Mn₃(AsO₄)₂ (P2₁/c, No. 14) | r2SCAN+U | volume per atom 13.1 A^3/atom; vs observed: volume 13.01 Å³/atom (293 K, diffraction)
ZnAlSbTe (R3m), temperature: 300 | PBEsol | κL along the c axis at 300 K from the phonon BTE with PBEsol 13.51 W/m·K
chalcopyrite AgGaS₂ | AMSET without the carriers' screening of phonons (r2SCAN's bands fitted to HSE06's, with spin-orbit coupling) | relative contribution of polar optical phonons to hole scattering in the pure crystal at 600 K 90 % | ratio of the maximum p-type power factor along the best axis to the worst-axis power factor at the same carrier concentration (AMSET, 600 K) 1.6 | maximum p-type power factor along the best axis at 600 K from AMSET 11.8 μW/(cm K²) | hole conductivity σp from AMSET (10¹⁹ holes/cm³, 600 K) 7 S/cm | hole mobility at p = 10¹⁹ cm⁻³ and 600 K (AMSET) 5 cm²/Vs
Hf₃CdN (Cmcm, No. 63) | the Boltzmann equation for a metal (on r2SCAN's electron-phonon coupling, with PBEsol's spin-orbit correction) | electron MFP at 300 K (r²SCAN, incl. SOC correction if any) 3.9 nm | phonon-limited electrical resistivity at 300 K (r2SCAN, including any spin-orbit correction) 45.06 uOhm cm | r2SCAN resistivity of a square wire of width 8 nm at 300 K, including any spin-orbit correction 30.4 uOhm cm | τ_Drude (300 K, r2SCAN, SOC-corrected where applicable) 9.0 fs | electrical resistivity anisotropy ratio (max/min) 5.78 | phonon-limited resistivity along the most conductive direction at 300 K 24.20 uOhm cm
Tl₂Hg₃S₄ (C2/c, No. 15) | r2SCAN+rVV10 | theoretical density 8.24 g/cm³ | energy relative to the most stable decomposition products -11 meV per atom | E_coh 2.43 eV/atom
hexagonal perovskite Ba₅Nb₄O₁₅ | HSE06 | theoretical energy gap 4.14 eV; vs observed: band gap 3.85 eV (layered perovskite)
LiPrIn2 (Fm-3m) | r2SCAN+rVV10 | volume per atom 25.0 A^3/atom
α-SrAl₂O₄ | HSEsol | net magnetic moment μ 0.00 μB/atom
TlSbF₆ (R3̄m, No. 166) | r2SCAN+rVV10 | bulk elastic modulus 27 GPa
KTlGeS₃ (C2/m, No. 12) | HSE06 | theoretical lowest direct bandgap 2.84 eV
PbCuAsO₄ (P1̄, No. 2) | r2SCAN+U+rVV10 | ΔHf -1.31 eV/atom
monoclinic Sr₂MnMoO₆ | r2SCAN+U | ΔHf -2.65 eV/atom
zincblende CdSe, (331) surface | r²SCAN (remark: may be polar) | surface energy 0.53 J/m²
Rb₂IrN₂ (P3̄m1, No. 164) | r²SCAN | theoretical density 5.20 g/cm³ | energy relative to the most stable decomposition products 90 meV per atom | E_coh 3.74 eV/atom | Fermi-level density of states 0.19 per eV per atom
ordered Hf₀.₂₅Ti₀.₇₅N (Cmmm, No. 65) | PBEsol | net magnetic moment μ 0.00 μB/atom
Ti₅CN₄ (R3̄m, No. 166) | r2SCAN+DMFT at 600 K with no U on the anions | DMFT optical conductivity integrated up to 0.5 eV, normalized to the band-structure value 90 % | visible light transmittance of a 10 nm film (DMFT) 65.3 % | DMFT-calculated solar-weighted absorptance of the optically smooth metal 36 % | α(633 nm) from DMFT 41.5 per μm | reflectance at a wavelength of 633 nm from dynamical mean-field theory 54 % | paramagnetic gap from the DMFT optics calculation 0.0 eV
TiGe (Pnma, No. 62) | r²SCAN | √⟨v_F²⟩ 3.53 10⁵ m/s | plasma frequency ωp along a 1.98 eV | b-axis plasma frequency 2.01 eV | plasma frequency ωp along c 2.06 eV
SrLaGa₃ (Cmcm, No. 63) | r²SCAN | volume per atom 26.7 A^3/atom
ordered CuGaTe₁.₅Se₀.₅ (C2, No. 5) | r²SCAN | volume per atom 25.9 A^3/atom
Dy₃SbO₃ (C2/m, No. 12) | HSE06 (remark: 4f levels left out) | theoretical energy gap 0.95 eV
SrLaFeO₄ (I4mm, No. 107) | HSE06 | birefringence at 193 nm from the HSE06 band structure 0.153 | refractive index n at 193 nm from the HSE06 band structure 2.18
CdGeTeO₆ (P312, No. 149) | DD-RSH-CAM with spin-orbit coupling | theoretical energy gap 5.34 eV
MgZr5Ru6 (P-3m1) | r²SCAN | ΔHf -0.64 eV/atom
MgHf₃N₄ (Pm3̄m, No. 221) | the bands' velocities (r2SCAN, with PBEsol's spin-orbit correction) | plasma energy ħω_p calculated with r2SCAN, including any SOC shift 6.68 eV
V₈GaC₄ (C2/m, No. 12) | r²SCAN | theoretical density 6.03 g/cm³ | energy relative to the most stable decomposition products 41 meV per atom | E_coh 5.97 eV/atom | Fermi-level density of states 0.69 per eV per atom
SiSe (Cmc2₁, No. 36) | phonons at Γ and the response to a field (r2SCAN) | static dielectric constant εs (AMSET input) 10.1 | effective POP energy 15 meV
Sr2IrO4 (I41/acd) | r²SCAN | rigidity modulus 51 GPa | elastic modulus (E) 137 GPa
Pd₅Te₂ (C2/m, No. 12), (001) surface | r²SCAN | surface energy 0.75 J/m²
ErCoC (P4₂/mmc, No. 131), wavelength: 633, thickness: 10 | PBEsol | average C_abs/V of a small sphere in water (λ = 400–700 nm) 17.7 μm² per μm³ | average C_abs/V of a small sphere in water (λ = 700–1350 nm) 6.9 μm² per μm³ | mean imaginary relative permittivity ε″ due to interband transitions in the 800–2500 nm range 19.0
Y₄ZnS₂ (Cmcm, No. 63) | r²SCAN | ΔHf -1.44 eV/atom
BaCuInF₇ (C2/c, No. 15) | r²SCAN | volume per atom 14.2 A^3/atom
MnNb₂O₆ (Pbcn, No. 60) | r2SCAN+U, with HSE06's ε∞ | highest zone-centre vibrational frequency including the LO shift 874 cm-1 | refractive index for light polarised along the slowest principal axis 2.25